DFT (PBEsol) gives Pd substituting for Sn in rutile SnO2 [P42/mnm] (1 in 8) a computed widest DOS gap near the Fermi level EF of 0.947 eV and a computed HOMO-LUMO gap of 0.947 eV. As measured, undoped SnO2 (rutile, P42/mnm) has a band gap of 3.59 eV (direct forbidden).
HSE06 hybrid DFT gives triclinic Zn5Cd5S8Te2 [P1, no. 1] a computed widest DOS gap near the Fermi level EF of 1.499 eV and a computed HOMO-LUMO gap of 1.499 eV.
SCAN+rVV10 gives Te substituting for Ta in Ta2VO6 [P42/mnm] (25% Te) (remark: not the ground state) a computed widest DOS gap near the Fermi level EF of 0.839 eV and a computed HOMO-LUMO gap of 0.000 eV.
HSE06 hybrid DFT predicts that neutral O in an interstitial position in orthorhombic Cs2GeP2 [Ibam, no. 72] (30-atom cell) has a computed widest DOS gap near the Fermi level EF of 2.009 eV and a computed HOMO-LUMO gap of 2.009 eV.
PBE0-1/3 predicts that a neutral Te interstitial in orthorhombic ordered Hg0.5Zn0.5Te [C222, no. 21] (24-atom cell) (remark: doubtful: the cell may not be fully relaxed) has a computed widest DOS gap near the Fermi level EF of 1.022 eV and a computed HOMO-LUMO gap of 1.022 eV.
r2SCAN meta-GGA gives a neutral Zr vacancy (next to 4 Se and 2 Te) in a sheet of ordered ZrSe1.5Te0.5 (24-atom cell) a computed widest DOS gap near the Fermi level EF of 0.958 eV and a computed HOMO-LUMO gap of 0.958 eV.
DD-RSH-CAM gives a neutral Nb-on-Li antisite (site 1 of 3) in monoclinic NbLi5O5 [C2/c, no. 15] (44-atom cell) a computed widest DOS gap near the Fermi level EF of 3.106 eV, a computed HOMO-LUMO gap of 2.607 eV, a M_tot per cell of 2 μB and a largest on-site spin moment of 0.873 μB.
HSE06 hybrid DFT gives a Sb atom occupying a Te lattice site in tetragonal Cu2BeSiTe4 [I-42m, no. 121] (1 in 16) a computed widest DOS gap near the Fermi level EF of 0.368 eV and a computed HOMO-LUMO gap of 0.000 eV.
r2SCAN meta-GGA predicts that a Li atom occupying a Na lattice site in orthorhombic Sn2ZnNa2S6 [Fdd2, no. 43] (1 in 8) has a computed widest DOS gap near the Fermi level EF of 2.210 eV and a computed HOMO-LUMO gap of 2.210 eV. Experiment gives undoped Sn2ZnNa2S6 (orthorhombic, Fdd2) a band gap of 2.71 eV.
HISS predicts that a neutral Cd-on-Zn antisite (site 3 of 3) in monoclinic Zn5CdO6 [C2/m, no. 12] (24-atom cell) has a computed widest DOS gap near the Fermi level EF of 3.041 eV and a computed HOMO-LUMO gap of 3.041 eV.
HSE06 hybrid DFT predicts that tetragonal Na2KCsTe2 [P4mm, no. 99] has a computed widest DOS gap near the Fermi level EF of 2.670 eV and a computed HOMO-LUMO gap of 2.670 eV.
DD-PBE0 predicts that a neutral Te-on-S antisite (site 1 of 3) in monoclinic Zn6S3Se2Te [Cm, no. 8] (36-atom cell) has a computed widest DOS gap near the Fermi level EF of 2.079 eV and a computed HOMO-LUMO gap of 2.079 eV.
HSE06 hybrid DFT predicts that Hg4ZnSeTe4 [I-4] has a computed widest DOS gap near the Fermi level EF of 0.280 eV and a computed HOMO-LUMO gap of 0.280 eV.
r2SCAN+rVV10 predicts that a neutral Fe vacancy in monoclinic FeNa3F6 (40-atom cell) has a computed widest DOS gap near the Fermi level EF of 0.603 eV and a computed HOMO-LUMO gap of 0.340 eV.
PBEsol0 gives trigonal PbBAsO5 [P31, no. 144] a computed widest DOS gap near the Fermi level EF of 5.834 eV and a computed HOMO-LUMO gap of 5.834 eV.
r2SCAN meta-GGA predicts that Mo substituting for Ag in Ag2CdGeS4 [Pmn21] (1 in 8) has a computed widest DOS gap near the Fermi level EF of 0.413 eV and a computed HOMO-LUMO gap of 0.413 eV. As measured, undoped Ag2CdGeS4 (Pna21) has an optical gap of 2.32 eV (at an unstated temperature, by diffuse reflectance spectroscopy).